Calculated properties

Formula	Symmetry	System	measured	Functional	Remark	Result
AlAuH4	Cmmm	-	-	optB88-vdW	-	density of states within about 0.2 eV of the Fermi level 0.010 states/eV per atom
GaAlNSb	P3m1	-	-	PBEsol	doubtful: it includes the strain energy of another functional's geometry	formation energy -0.1 eV/atom
Cu3TeS3Cl	R3m	+1% (11-20) biaxial strain	unstrained Cu3TeS3Cl (R3m): highest zone-centre phonon = 359 cm⁻¹ (powder, Raman)	r²SCAN	without LO-TO splitting	highest zone-center phonon 351 cm-1
Tl3GeF7	P4/mbm	-	-	r²SCAN	-	lattice constant a 7.948 Å; lattice constant c 5.941 Å; density 7.245 g/cm³; mean distance to the nearest neighbour 2.178 Å; shortest distance from Ge to its first shell of neighbours 1.808 Å; longest distance from Ge to its first shell of neighbours 1.810 Å
Na3B2Ta2NbO12	Amm2	-	-	r²SCAN	-	density 4.840 g/cm³; mean distance to the nearest neighbour 1.819 Å; lattice constant a 3.865 Å; lattice constant b 15.05 Å; lattice constant c 8.694 Å; mean distance from the Na site to its 17 nearest neighbours 3.029 Å
Janus SnSSe	P3m1	-1.6% (0001) biaxial strain	-	PBEsol	-	calculated smallest direct gap 1.302 eV
ordered AlP0.75As0.25	Cm	-	-	r²SCAN	-	hole mass (harmonic mean over directions) 0.342 m_e
Pb2ZrHfO6	Cm	-	-	SevenNet-l3i5 (machine-learned potential)	-	volume 15 Å³/atom